DFT results

formula	symmetry	system	theory	remark	result	lab value
tetragonal AlLa2O6Sc	P4/mmm, #123	-	GGA-PBE	-	reciprocal of the direction-averaged inverse hole effective mass 0.753 m0	-
MoSSe	-	sheet	HSEsol	doubtful	electron affinity χ 4.24 eV	-
corundum-type Ga2O3	-	-	GGA-PBEsol	-	density 6.400 g/cm^3; mean nearest-neighbour (NN) spacing 1.932 Å; cell length a 5.005 Å; c 13.45 Å; average distance from the Ga site to its 6 nearest neighbors 2.005 Å	density = 6.4762 g/cm³ (α (corundum), 297 K, X-ray density), a = 4.982, c = 13.433 Å (powder)
trigonal ordered CdSe0.5Te0.5	P3m1, #156	-	revTPSS	doubtful: it includes the strain energy of another functional's geometry	structural energy difference relative to the Cm form 2.52 meV atom⁻¹	-